Task: estimate the r²SCAN result for BeMg2Zn2SeTe4 (space group Cm).
Answer: volume 28.0 Å³ per atom

Q: What does GGA-PBEsol give for Pd$_{2}$FeZr (space group I4/mmm)?
A: The formation energy is -0.46 eV per atom.

Task: estimate the WC result for dizirconium silicide (space group Pnma).
Answer: density of states within about 0.4 eV of the Fermi level 0.998 states/eV per atom

Task: estimate the GGA-PBEsol result for Pb$_{2}$AlLiO$_{6}$ (space group R3).
Answer: volume 11.5 Å³ per atom

Q: What does optPBE-vdW give for Fe$_{2}$LaGe (space group P6$_{3}$/mmc)?
A: The density of states within about 0.2 eV of the Fermi level is 0.694 states/eV per atom, the spin polarisation near the Fermi level is 7.85 % and the largest spin moment on one atom is 1.463 μB.

Q: What does SCAN give for MnCsSb (space group P4/nmm)?
A: The theoretical smallest direct gap is 0.929 eV.

Q: What does DD-r2SCANH give for CsCN (space group Pmmn)?
A: The theoretical smallest direct gap is 9.813 eV.

Task: estimate the RPA@r2SCAN result for NiRu$_{2}$Mo$_{3}$ (space group P$\bar{6}$m2).
Answer: formation energy 0.13 eV per atom

Task: estimate the HSE result for BiCdBa$_{6}$Sb (space group P$\bar{6}$).
Answer: theoretical band gap 0.00 eV

Task: estimate the GGA-PBEsol result for AlIn$_{2}$NAs$_{2}$ (space group Imm2).
Answer: density 5.529 g/cm³, mean distance to the nearest neighbour 2.323 Å, lattice constant a 3.808 Å, lattice constant b 4.062 Å, lattice constant c 16.33 Å and mean distance from the N site to its 4 nearest neighbours 2.160 Å

Task: estimate the optB88-vdW result for ferberite (FeWO4) (space group P2/c).
Answer: density of states within about 0.4 eV of the Fermi level 0.508 states/eV per atom, spin polarisation near the Fermi level -99.73 % and largest spin moment on one atom 3.561 μB
In the lab, it shows an ordered moment of 4.75 μB (for Fe, at 30 K, by neutron diffraction, on a powder).

Task: estimate the rev-vdW-DF2 result for 2H-WSe2 (space group P63/mmc) (+3.38% shear strain between [11-20] and [1-100]).
Answer: hole mass (harmonic mean over directions) 0.894 m_e, energy relative to the unstrained cell 5.639 meV/atom and shear stress 2.588 GPa
Experiment gives WSe2 (1H monolayer, P63/mmc) a hole mass of 0.4 m_e (monolayer, doped, scanning SET compressibility).